Computed values

orthorhombic TiF2 in No. 38 by r2SCAN+U → density 4.09 g/cm³, energy above competing phases 206 meV/atom; vs lab value: TiF2 (phase not stated): density 3.79 g/cm³ (powder, 298 K)
trigonal CrSCl in No. 147 by r2SCAN+rVV10 → density 3.44 g/cm³, energy above competing phases 18 meV/atom, cohesive energy 3.99 eV/atom
tetragonal TiCrSi in No. 129 by r2SCAN meta-GGA → density 4.91 g/cm³, cohesive energy 4.80 eV/atom, states at Fermi level 0.56 per eV per atom
orthorhombic TlHg2GaSe4 in No. 23 by HSE06 hybrid DFT → calculated band gap 1.80 eV
orthorhombic PbCoF8 in No. 65 by r2SCAN+U → net magnetic moment 0.00 μB/atom
triclinic NiCoF6 in No. 2 by r2SCAN+U fit to orders → magnon bandwidth by the fit to orders 79 meV, Curie-Weiss temperature by the fit to orders -305 K, spin-wave stiffness by the fit to orders 643 meV Å²
orthorhombic Zn2GaSbN4 in No. 31 by r2SCAN+D4 → volume 12.3 Å³/atom
monoclinic Na2FeH5 in No. 8 by r2SCAN meta-GGA → density 2.21 g/cm³, cohesive energy 2.45 eV/atom
monoclinic MnTi2Br6 in No. 12 by r2SCAN+U+rVV10 → net magnetic moment 0.00 μB/atom
orthorhombic Rb3Au7 in No. 65 by r2SCAN meta-GGA → formation energy -0.31 eV/atom
tetragonal YPt2Ge2 in No. 129 by r2SCAN meta-GGA → density 11.25 g/cm³, energy above competing phases 16 meV/atom, cohesive energy 5.58 eV/atom, states at Fermi level 0.52 per eV per atom
cubic NaBaTa2O6 in No. 225, pH: 7 by a Pourbaix diagram (r2SCAN, with tabulated energies of ions and oxides) → driving force to decompose in water at pH 7 and 1.23 V 0.32 eV per atom, share of its atoms other than O and H that dissolve or leave as gas at pH 7 and 1.23 V 50 %, volume of the solids with oxygen that it turns into at pH 7 and 1.23 V, over its own 0.6
orthorhombic Sr(OH)2 in No. 36 by r2SCAN+rVV10 → density 3.57 g/cm³, energy above competing phases 69 meV/atom, cohesive energy 4.41 eV/atom
rhombohedral BaPb(BO3)2 in No. 148 by r2SCAN+rVV10 → formation energy -2.37 eV/atom
triclinic CaYFe3O8 in No. 1 by r2SCAN meta-GGA → calculated band gap 0.89 eV
Na2NiF4 in P21/c, ion: Na, by: vacancy by the learned potential PET-OMat (on structures that it relaxed and DFT didn't) → migration barrier for Na by vacancies, by a learned potential 0.41 eV, migration barrier for Na by vacancies in all three directions, by a learned potential 1.11 eV
tetragonal CsCaBi in No. 129, start: HSE06 by GW (G0W0@HSE06) → calculated band gap 2.15 eV
inverse spinel NiFe2O4 in No. 74 by DFT (PBE) → net magnetic moment 0.28 μB/atom; vs lab value: NiFe2O4 (inverse spinel, Fd-3m): saturation moment per atom 0.343 μB (0 K)
orthorhombic CuBS2 in No. 33 by HSE06 hybrid DFT → calculated least direct gap 3.51 eV; vs lab value: CuBS2 (I-42d): band gap 3.61 eV (powder, UV-Vis diffuse reflectance)
rock salt PbSe by DFT (PBE) → net magnetic moment 0.00 μB/atom
Lu2HfH2O4 in P-3m1 by r2SCAN meta-GGA → density 9.61 g/cm³, energy above competing phases 66 meV/atom
delta-AlO(OH) in No. 31 by r2SCAN+rVV10 → net magnetic moment 0.00 μB/atom
KGdF4 in P-6 by r2SCAN meta-GGA (remark: the magnetic order is undecided) → net magnetic moment 1.17 μB/atom
orthorhombic BaBiO2F in No. 51 by r2SCANh → calculated least direct gap 3.76 eV, density 6.36 g/cm³